We ran PBEsol on L12 TiAl<sub>3</sub> and found that its Hill-averaged Poisson ratio is 0.230, its isotropic aggregate V<sub>P</sub> is 7.820 km/s, its aggregate shear-wave velocity V<sub>S</sub> is 4.632 km/s and its elastic Debye temperature θ<sub>D</sub> is 613.5 K. Measurements on TiAl3 (I4/mmm) find a Poisson's ratio of 0.196 (ultrasonic pulse echo) and a Debye temperature of 681 K (single crystal, 295 K, from elastic constants, ultrasonic velocities). When Zr<sub>2</sub>N (zirconium nitride) (P4<sub>2</sub>/mnm, no. 136) is calculated with PBEsol, the D(E) averaged from about 0.2 eV below to about 0.2 eV above E<sub>F</sub> is 0.501 states/eV per atom.